rhombohedral BaLaAsSe (R3m); HLE17; calculated E<sub>gap</sub> 1.20 eV
orthorhombic Ti<sub>5</sub>In (Amm2), (010) facet, 8.8 Å film; hybrid DFT (HSE06); calculated E<sub>gap</sub> 0.00 eV
orthorhombic Co<sub>2</sub>InSn<sub>2</sub>Pb (Cmmm); hybrid DFT (HSE06); calculated E<sub>gap</sub> 0.00 eV
orthorhombic CaZnSe<sub>2</sub> (Cmmm); MGGAC; calculated E<sub>gap</sub> 2.84 eV
monoclinic Al<sub>5</sub>P<sub>4</sub>Sb (Cm), (010) facet, 5.9 Å film; hybrid DFT (HSE06); calculated E<sub>gap</sub> 0.94 eV
hexagonal Mg<sub>3</sub>YCu<sub>3</sub> (P6<sub>3</sub>/m), (0001) facet, 8.7 Å film; HISS; calculated E<sub>gap</sub> 0.00 eV
tetragonal calcium titanium trioxide; DD-r²SCANH; calculated E<sub>gap</sub> 4.27 eV [experiment: CaTiO3 (orthorhombic perovskite, Pnma): band gap 3.5 eV]
Ni3GeSe4 (Amm2); HSE12; calculated E<sub>gap</sub> 0.00 eV